{"formula": "molybdenum phosphide", "sg": "P6₃/mmc", "case": "+2% biaxial strain in the (0001) plane, other dimensions held", "xc": "WC", "density of states within about 0.2 eV of the Fermi level [states/eV per atom]": 0.442, "mean Fermi velocity [10⁵ m/s]": 5.674}
{"formula": "CrB2", "sg": "R-3m", "xc": "r2SCAN", "density of states within about 0.2 eV of the Fermi level [states/eV per atom]": 0.369}
{"formula": "Cu₃Ni₂Ru", "sg": "Pm", "case": "+2% biaxial strain in the (010) plane, other dimensions held", "xc": "HSE06", "density of states within about 0.2 eV of the Fermi level [states/eV per atom]": 0.501}
{"formula": "dinickel silicide", "sg": "P6₃/mmc", "case": "on the lattice of Pt2Si", "xc": "r2SCAN", "density of states within about 0.2 eV of the Fermi level [states/eV per atom]": 0.612, "spin polarisation near the Fermi level [%]": -4.01, "largest spin moment on one atom [μB]": 0.064}
{"formula": "TlZr₅", "sg": "Cmmm", "xc": "AM05", "density of states within about 0.2 eV of the Fermi level [states/eV per atom]": 1.185}
{"formula": "PtFe₇", "sg": "P4/mmm", "xc": "PBEsol", "density of states within about 0.2 eV of the Fermi level [states/eV per atom]": 0.748, "spin polarisation near the Fermi level [%]": -12.66, "largest spin moment on one atom [μB]": 2.599}
{"formula": "Cu₂UP₂", "sg": "P-3m1", "case": "+2.25% biaxial strain in the (10-10) plane", "xc": "TM", "density of states within about 0.2 eV of the Fermi level [states/eV per atom]": 0.526, "spin polarisation near the Fermi level [%]": 97.13, "largest spin moment on one atom [μB]": 1.999, "measured": "unstrained Cu2UP2 (P-3m1): ordered moment = 2 μB (for U)"}
{"formula": "PbAu", "sg": "P6₃/mmc", "case": "on the lattice of AuSn", "xc": "HSE06", "density of states within about 0.2 eV of the Fermi level [states/eV per atom]": 0.290, "mean Fermi velocity [10⁵ m/s]": 13.49, "shear modulus (Hill average) [GPa]": 17.40, "Young's modulus (Hill average) [GPa]": 49.61, "elastic constant C11 [GPa]": 122.2, "elastic constant C12 [GPa]": 113.1}